DFT results

crystal  symmetry  experimental value  method  remark  result
EuAg4Sb2  R-3m  saturation moment per atom 0.9857 μB (trigonal CaCu4P2-type, single crystal, in a saturating field, 2 K, VSM magnetisation)  DFT-r2SCAN  -  maximum local magnetic moment 6.86 μ_B; spontaneous magnetization 0.51 T; Fermi-level spin polarization magnitude 45 %; E(lowest non-FM order) − E(FM) 7 meV per magnetic atom
Lu3Br8  P-3m1  -  r²SCAN+rVV10  -  maximum local magnetic moment 0.13 μ_B; spontaneous magnetization 0.03 T; Fermi-level spin polarization magnitude 68 %; E(lowest non-FM order) − E(FM) 8 meV per magnetic atom
Sc2CoCu  P4/mmm  -  r²SCAN+rVV10  the magnetic order is undecided  maximum local magnetic moment 1.30 μ_B; spontaneous magnetization 0.00 T; Fermi-level spin polarization magnitude 0.0 %; E(lowest non-FM order) − E(FM) -3.8 meV per magnetic atom
ZnZrTe  P4/nmm  -  r²SCAN+D4  the magnetic order is undecided  maximum local magnetic moment 0.17 μ_B; spontaneous magnetization 0.07 T; Fermi-level spin polarization magnitude 14 %; E(lowest non-FM order) − E(FM) 2 meV per magnetic atom
Heusler Fe₂TiSn  -  -  r²SCAN+rVV10  -  maximum local magnetic moment 2.14 μ_B; spontaneous magnetization 0.00 T; Fermi-level spin polarization magnitude 0.0 %
L12 La₃In  Pm3̄m  -  r²SCAN+rVV10  the magnetic order is undecided  maximum local magnetic moment 0.14 μ_B; spontaneous magnetization 0.06 T; Fermi-level spin polarization magnitude 15 %; E(lowest non-FM order) − E(FM) 0.8 meV per magnetic atom
Li2NiRu3Si2  R3m  -  DFT-r2SCAN  the magnetic order is undecided  maximum local magnetic moment 0.24 μ_B; spontaneous magnetization 0.09 T; Fermi-level spin polarization magnitude 40 %; E(lowest non-FM order) − E(FM) 0.9 meV per magnetic atom
La₂I  P3̄m1  -  DFT-r2SCAN  the magnetic order is undecided  maximum local magnetic moment 0.18 μ_B; spontaneous magnetization 0.08 T; Fermi-level spin polarization magnitude 79 %; E(lowest non-FM order) − E(FM) 1 meV per magnetic atom
Li2FeInO4  Pm  -  r²SCAN+U  -  maximum local magnetic moment 3.78 μ_B; spontaneous magnetization 0.00 T; E(lowest non-FM order) − E(FM) -115 meV per magnetic atom
V₂S₅  C2/m  -  DFT-r2SCAN  the magnetic order is undecided  maximum local magnetic moment 0.58 μ_B; spontaneous magnetization 0.00 T; Fermi-level spin polarization magnitude 0.0 %; E(lowest non-FM order) − E(FM) -1 meV per magnetic atom
Ba3GeN  Pnma  -  DFT-r2SCAN  -  maximum local magnetic moment 0.35 μ_B; spontaneous magnetization 0.07 T; Fermi-level spin polarization magnitude 85 %; E(lowest non-FM order) − E(FM) 5.4 meV per magnetic atom
RbNi₃HgS₂  R3̄m  -  DFT-r2SCAN  the magnetic order is undecided  maximum local magnetic moment 0.07 μ_B; spontaneous magnetization 0.00 T; Fermi-level spin polarization magnitude 0.0 %; E(lowest non-FM order) − E(FM) -1 meV per magnetic atom
KFeS₂  C2/c  ordered moment 2.43 μB (powder, for Fe, neutron diffraction)  DFT-r2SCAN  -  maximum local magnetic moment 3.24 μ_B; spontaneous magnetization 0.00 T
NaCa₃Rh₃H₁₂  R3̄m  -  DFT-r2SCAN  -  maximum local magnetic moment 0.31 μ_B; spontaneous magnetization 0.00 T; Fermi-level spin polarization magnitude 7 %; E(lowest non-FM order) − E(FM) 16 meV per magnetic atom
NaSrFeF₆  P3  -  r²SCAN+U  -  maximum local magnetic moment 4.09 μ_B; spontaneous magnetization 0.00 T; E(lowest non-FM order) − E(FM) -1 meV per magnetic atom
Ti₅AlC₃H  R3m  -  DFT-r2SCAN  the magnetic order is undecided  maximum local magnetic moment 0.21 μ_B; spontaneous magnetization 0.07 T; Fermi-level spin polarization magnitude 26 %; E(lowest non-FM order) − E(FM) 0.0 meV per magnetic atom
CrSe  Cccm  CrSe (P63/mmc): ordered moment 2.9 μB (powder, for Cr, in the basal plane, neutron diffraction)  r²SCAN+rVV10  -  maximum local magnetic moment 3.54 μ_B; spontaneous magnetization 1.05 T
Au₂MnIn  Fm3̄m  -  DFT-r2SCAN  the magnetic order is undecided  maximum local magnetic moment 4.26 μ_B; spontaneous magnetization 0.70 T; Fermi-level spin polarization magnitude 31 %; E(lowest non-FM order) − E(FM) 3 meV per magnetic atom
ScIBr  P-1  -  r²SCAN+rVV10  -  maximum local magnetic moment 0.61 μ_B; spontaneous magnetization 0.13 T
NiCr₂Se₂S₂  C2/m  -  DFT-r2SCAN  -  maximum local magnetic moment 2.81 μ_B; spontaneous magnetization 0.00 T; E(lowest non-FM order) − E(FM) -19 meV per magnetic atom
layered LiFeO₂  R3̄m  LiFeO2 (tetragonal, I41/amd): ordered moment 4.5 μB (for Fe, 77 K)  r²SCAN+U  -  maximum local magnetic moment 4.00 μ_B; spontaneous magnetization 0.00 T; E(lowest non-FM order) − E(FM) -3 meV per magnetic atom
Cu4UO5  I4/m  -  r²SCAN+U  the magnetic order is undecided  maximum local magnetic moment 0.93 μ_B; spontaneous magnetization 0.00 T; Fermi-level spin polarization magnitude 0.0 %; E(lowest non-FM order) − E(FM) -2 meV per magnetic atom
SnNbO₃  R3m  -  DFT-r2SCAN  -  maximum local magnetic moment 0.13 μ_B; spontaneous magnetization 0.05 T; Fermi-level spin polarization magnitude 7 %; E(lowest non-FM order) − E(FM) 6 meV per magnetic atom
NiWO₄  P2/c  ordered moment 2.25 μB (for Ni, by neutron diffraction, on a single crystal)  r²SCAN+U  -  maximum local magnetic moment 1.70 μ_B; spontaneous magnetization 0.00 T; E(lowest non-FM order) − E(FM) -8 meV per magnetic atom
D019 MoCo3  P63/mmc  -  DFT-r2SCAN  -  maximum local magnetic moment 1.27 μ_B; spontaneous magnetization 0.00 T; Fermi-level spin polarization magnitude 0.0 %; E(lowest non-FM order) − E(FM) -39 meV per magnetic atom
Ba₂CrSe₂Br₂  I4/mmm  -  r²SCAN+rVV10  -  maximum local magnetic moment 3.46 μ_B; spontaneous magnetization 0.00 T; E(lowest non-FM order) − E(FM) -87 meV per magnetic atom
ThCo₃Ni₂  P6/mmm  -  DFT-r2SCAN  -  maximum local magnetic moment 1.69 μ_B; spontaneous magnetization 0.00 T; Fermi-level spin polarization magnitude 0.0 %; E(lowest non-FM order) − E(FM) -22 meV per magnetic atom
EuCl₅  Cmmm  -  r²SCAN+rVV10  -  maximum local magnetic moment 6.28 μ_B; spontaneous magnetization 0.42 T; Fermi-level spin polarization magnitude 92 %; E(lowest non-FM order) − E(FM) 7 meV per magnetic atom
UNpCo₂  P2₁3  -  DFT-r2SCAN  -  maximum local magnetic moment 2.28 μ_B; spontaneous magnetization 0.00 T; Fermi-level spin polarization magnitude 0.0 %; E(lowest non-FM order) − E(FM) -16 meV per magnetic atom
L21 Cu₂MnSn  -  ordered moment 4.1 μB (Heusler, for Mn), saturation moment per atom 1.03 μB (Heusler, 0 K)  DFT-r2SCAN  -  maximum local magnetic moment 3.98 μ_B; spontaneous magnetization 0.81 T; Fermi-level spin polarization magnitude 21 %; E(lowest non-FM order) − E(FM) 110 meV per magnetic atom
HgMnO₃  R3̄c  -  r²SCAN+U  -  maximum local magnetic moment 2.81 μ_B; spontaneous magnetization 0.65 T; E(lowest non-FM order) − E(FM) 8 meV per magnetic atom
Nb₂MoO₇  I4̄m2  -  DFT-r2SCAN  the magnetic order is undecided  maximum local magnetic moment 1.08 μ_B; spontaneous magnetization 0.17 T; Fermi-level spin polarization magnitude 63 %; E(lowest non-FM order) − E(FM) 0.4 meV per magnetic atom